Calculated properties

With LDA, we obtain for Cu2AlGaO4 in #44 (+1% biaxial strain in the (001) plane) a computed band gap Eg of 1.3 eV. In experiments on unstrained CuAl0.5Ga0.5O2 (alloy, R-3m), the band gap is 2.84 eV (optical absorption).